DFT results

Task: estimate the r2SCAN result for AcIr4B4 [P-1].
Answer: total magnetic moment per atom 0.00 μB/atom

Q: What does r2SCAN give for SmCoSi2 [Cmcm] (remark: 4f moments left out)?
A: The total magnetic moment per atom is 0.00 μB/atom.

Q: What does r2SCAN give for AlSbO4 [I4_1md]?
A: The total magnetic moment per atom is 0.00 μB/atom.

Q: What does PBE give for IrBe [Pm-3m]?
A: The total magnetic moment per atom is 0.00 μB/atom.

Task: estimate the r2SCAN result for La2Ru5B4 [Fmmm].
Answer: total magnetic moment per atom 0.00 μB/atom

Task: estimate the r2SCAN result for Hg2CrO5 [P-1].
Answer: total magnetic moment per atom 0.00 μB/atom

Q: What does r2SCAN+rVV10 give for NbIO6 [P312]?
A: The total magnetic moment per atom is 0.00 μB/atom.

Task: estimate the r2SCAN result for Ba2AlNbO6 [Fm-3m].
Answer: total magnetic moment per atom 0.00 μB/atom

Q: What does r2SCAN+U give for CoV2O7 [R-3]?
A: The total magnetic moment per atom is 0.00 μB/atom.

Task: estimate the r2SCAN result for SrAlF5 [C2/c].
Answer: total magnetic moment per atom 0.00 μB/atom

Task: estimate the r2SCAN+rVV10 result for Pt3O4 [Pm-3n].
Answer: total magnetic moment per atom 0.00 μB/atom

Q: What does r2SCAN give for Cu2BeTe2 [P-4m2]?
A: The total magnetic moment per atom is 0.00 μB/atom.

Q: What does PBE give for SrNi2Ge2 [I4/mmm]?
A: The total magnetic moment per atom is 0.00 μB/atom.

Task: estimate the r2SCAN result for Sr2Al2O5 [Ima2].
Answer: total magnetic moment per atom 0.00 μB/atom

Task: estimate the r2SCAN+rVV10 result for AuCl [I4_1/amd].
Answer: total magnetic moment per atom 0.00 μB/atom

Task: estimate the r2SCAN result for MgNb2B6 [P6/mmm].
Answer: total magnetic moment per atom 0.00 μB/atom

Q: What does r2SCAN give for tetragonal inverse spinel Mg2SnO4?
A: The total magnetic moment per atom is 0.00 μB/atom.

Q: What does r2SCAN give for WBe12 [I4/mmm]?
A: The total magnetic moment per atom is 0.00 μB/atom.

Q: What does r2SCAN give for BaHfCo4Si4 [P4/mmm]?
A: The total magnetic moment per atom is 0.00 μB/atom.

Task: estimate the r2SCAN result for VMo2S4 [C2/m].
Answer: total magnetic moment per atom 0.00 μB/atom

Q: What does r2SCAN give for CaPrMg4 [P4/nmm] (remark: 4f moments left out)?
A: The total magnetic moment per atom is 0.00 μB/atom.

Task: estimate the r2SCAN result for ThCr2Si2-type TlCo2S2 [I4/mmm].
Answer: total magnetic moment per atom 0.00 μB/atom
As measured, TlCo2S2 (I4/mmm) has a net moment of 0.328 μB/atom (from the saturation magnetisation).

Task: estimate the r2SCAN result for Na3SbS4 [R3c].
Answer: total magnetic moment per atom 0.00 μB/atom

Q: What does r2SCAN give for NaBaH3 [Imma]?
A: The total magnetic moment per atom is 0.00 μB/atom.

Task: estimate the r2SCAN result for NdNiAl [Pnma] (remark: 4f moments left out).
Answer: total magnetic moment per atom 0.00 μB/atom
Experiment gives NdNiAl (Fe2P type, P-62m) a saturation moment per atom of 0.533 μB (printed per rare-earth atom).

Task: estimate the r2SCAN+rVV10 result for Lu3InTe5 [P21/m].
Answer: total magnetic moment per atom 0.00 μB/atom

Task: estimate the r2SCAN result for Mg2CoNi2Si [C2/m].
Answer: total magnetic moment per atom 0.23 μB/atom

Task: estimate the r2SCAN result for TbNiSi3 [Cmmm] (remark: 4f moments left out).
Answer: total magnetic moment per atom 0.00 μB/atom

Task: estimate the r2SCAN result for LiUN2 [I4_1/amd].
Answer: total magnetic moment per atom 0.00 μB/atom

Task: estimate the r2SCAN result for Ra2AlNbO6 [Fm-3m].
Answer: total magnetic moment per atom 0.00 μB/atom

Q: What does r2SCAN give for beta-Li3BN2?
A: The total magnetic moment per atom is 0.00 μB/atom.

Task: estimate the r2SCAN result for PrRuSi [P4/nmm] (remark: 4f moments left out).
Answer: total magnetic moment per atom 0.00 μB/atom